Calculated properties

Li3Ge in P63/mmc by r²SCAN => volume 17.0 Å³/atom
cubic Mg3Ag in Fm-3m by r²SCAN => volume 19.6 Å³/atom
BaPdBr6 in R-3 by rev-vdW-DF2 => volume 28.9 Å³/atom
orthorhombic Sr2OI2 in Ibam by r2SCAN+rVV10 => volume 31.3 Å³/atom; vs experiment: volume 31.09 Å³/atom (173 K, diffraction)
tetragonal Y2MgRuCl in P4/nmm by r2SCAN+rVV10 => volume 22.8 Å³/atom
monoclinic KAcNb2O7 in Cc by r²SCAN => volume 13.8 Å³/atom
orthorhombic MgInPS in Pmn2_1 by HSE06 => volume 24.3 Å³/atom
KAgBr4 in I4/mcm by r2SCAN+rVV10 => volume 32.1 Å³/atom
triclinic HgAuF5 in P-1 by optB86b-vdW => volume 15.5 Å³/atom
CsBiSb in C2/m by r2SCAN+rVV10 => volume 41.4 Å³/atom
rhombohedral K2Zn(SeO3)2 in R-3m by r2SCAN+rVV10 => volume 14.6 Å³/atom
tetragonal NaAu4Ga4 in I422 by r²SCAN => volume 20.8 Å³/atom